[evGW0@r2SCAN] Rb2CsKAg4S4 in C2/m, +1% biaxial strain in the (100) plane: calculated E_gap = 1.29 eV
[DFT-HSE06] Pt2SSeTe2 in Cm: calculated E_gap = 0.00 eV
[HSE12s] TiMo3N4 in P-3m1: calculated E_gap = 0.00 eV
[DFT (LDA)] Al4PAs2Sb in R3m, at a pressure of 6 GPa: calculated E_gap = 0.15 eV
[r2SCAN-L] CaPt2Ge2 in I4/mmm: calculated E_gap = 0.00 eV
[DFT-HSE06] FrPtH2 in Cmcm: calculated E_gap = 0.00 eV
[HSE12s+SOC] Zr2CuAs4 in P-4m2: calculated E_gap = 0.00 eV
[SOGGA11-X] SrAgO2 in C2/m, +2.4% strain along [001], no Poisson relaxation: calculated E_gap = 3.31 eV
[DFT-HSE06] W2MoC2Si in Cm: calculated E_gap = 0.00 eV
[PBEsol+SOC] RhNi2Co3 in P4/mmm: calculated E_gap = 0.00 eV
[DFT-HSE06] NbIrGa in P-62m: calculated E_gap = 0.00 eV
[DFT-HSE06] Fr2Tl2I3Br in Pm: calculated E_gap = 3.59 eV
[DFT-r2SCAN] InGa2Al2As5 in Imm2, constrained to the InGa2Al2P5 lattice: calculated E_gap = 1.43 eV
[DFT-HSE06] NiAs-type VS in P63/mmc: calculated E_gap = 0.00 eV
[r2SCAN+rVV10] WPt3S8 in P-3m1: calculated E_gap = 0.00 eV
[DFT-HSE06] InAlAsSb in Pmm2: calculated E_gap = 0.76 eV
[HSE06+D3] SnAs2O6F2 in P-3m1 (remark: doubtful: two programs disagree under rVV10): calculated E_gap = 4.17 eV
[DFT-r2SCAN] PdRh3Co6 in Amm2: calculated E_gap = 0.00 eV
[DFT-r2SCAN] RaAuSF in P4/nmm, constrained to the RaAgSF lattice: calculated E_gap = 0.63 eV
[HSE06+D3(BJ)] LiHgBr3 in C2/m: calculated E_gap = 3.02 eV
[DFT-HSE06] Li2RuZnC6N6 in Fm-3m: calculated E_gap = 3.68 eV
[DFT-HSE06] SnBr2 in C2/m, ε_[100] = +1.5%, uniaxial: calculated E_gap = 2.51 eV; vs experimental value: unstrained SnBr2 (Pnma): band gap = 3.4 eV
[optB88-vdW] pyrite-type GeN2: calculated E_gap = 1.91 eV
[HSE06+D3] γ-N, at a pressure of 1 GPa: calculated E_gap = 8.66 eV; vs experimental value: N2 (Pa-3): optical gap = 8.5 eV (film, 6 K, VUV absorption)
[rMS-RPBEl] MgCN2 in R-3m: calculated E_gap = 4.22 eV
[HSE12s] Cd2Rh2Ge in C2/m: calculated E_gap = 0.00 eV
[DFT-HSE06] GeZrSnO6 in Cm: calculated E_gap = 3.80 eV
[DFT-HSE06] Mg3SSe2 in Immm, +2% biaxial strain in the (001) plane, other dimensions held: calculated E_gap = 2.85 eV
[DFT-HSE06] AlB2P3 in P3m1: calculated E_gap = 0.82 eV
[DFT-HSE06] AlVO4 in Fd-3m: calculated E_gap = 4.50 eV
[HISS] SiC in Cm: calculated E_gap = 0.00 eV; vs experimental value: SiC (α, P63mc): band gap = 2.9 eV (indirect, approximate)
[optB88-vdW] TaRh2Cu in P4/mmm: calculated E_gap = 0.00 eV